According to PBE, stishovite (SiO2) has a computed E_g of 5.08 eV. When SiO2 (P42/mnm) is measured, the optical gap is 8.75 eV (single crystal, 290 K, optical absorption threshold).